DFT results

Nb2WReSe8 (Pmm2), neutral Re-on-Nb antisite (site 2 of 2), 24-atom cell / r²SCAN+rVV10 (remark: doubtful) / density of states within about 0.4 eV of the Fermi level: 0.288 states/eV per atom / spin polarisation near the Fermi level: 5.31 % / net spin moment of the cell: 1.264 μB
cubic Zr6BiSb (#200) / r²SCAN-L / density of states within about 0.4 eV of the Fermi level: 1.322 states/eV per atom
orthorhombic Sc2CuSi3 (#69), Pt on the Cu site (PtCu), 1/6 substitution / HSE06 hybrid DFT / density of states within about 0.4 eV of the Fermi level: 0.280 states/eV per atom
trigonal Zr3RhGa5 (#157), neutral Rh self-interstitial (Rh_{i}), 27 atoms per supercell / r²SCAN+rVV10 / density of states within about 0.4 eV of the Fermi level: 0.360 states/eV per atom
Pt7Cu (Fm-3m), Sc substituting for Cu, 1 in 4 / HSE06 hybrid DFT (remark: doubtful) / density of states within about 0.4 eV of the Fermi level: 0.834 states/eV per atom
CuAl2-type iron digermanide / r²SCAN+rVV10 / density of states within about 0.4 eV of the Fermi level: 0.403 states/eV per atom / spin polarisation near the Fermi level: -5.54 % / largest spin moment on one atom: 1.845 μB; vs experiment: ordered moment = 1.2 μB (tetragonal Al2Cu type, for Fe)
tetragonal CaCrNiAs2 (#119) / optB88-vdW / density of states within about 0.4 eV of the Fermi level: 0.596 states/eV per atom / spin polarisation near the Fermi level: 27.10 % / largest spin moment on one atom: 2.191 μB
orthorhombic Fe3Ni5 (#65), Zn on the Ni site (ZnNi) (site 2 of 3), 1/20 substitution / DFT (PBEsol) / density of states within about 0.4 eV of the Fermi level: 0.877 states/eV per atom / spin polarisation near the Fermi level: -49.51 % / net spin moment of the cell: 43.44 μB / largest spin moment on one atom: 2.740 μB
trigonal YCoGa (#157), In on the Ga site (InGa), 1/9 substitution / DFT (PBEsol) (remark: doubtful: the cells may differ in a second way, such as a distortion that only some of them made, so their differences needn't come from the stated change) / density of states within about 0.4 eV of the Fermi level: 0.827 states/eV per atom
Ti2GaN MAX phase, Ag on the Ga site (AgGa), 1/8 substitution / r²SCAN+SOC / density of states within about 0.4 eV of the Fermi level: 0.425 states/eV per atom
YScTe4 (C2/c) / optPBE-vdW / density of states within about 0.4 eV of the Fermi level: 0.330 states/eV per atom
ScTiNi4Al2 (P4/mmm), Cd substituting for Al (14-fold site), 1 in 8 / r2SCAN meta-GGA / density of states within about 0.4 eV of the Fermi level: 0.642 states/eV per atom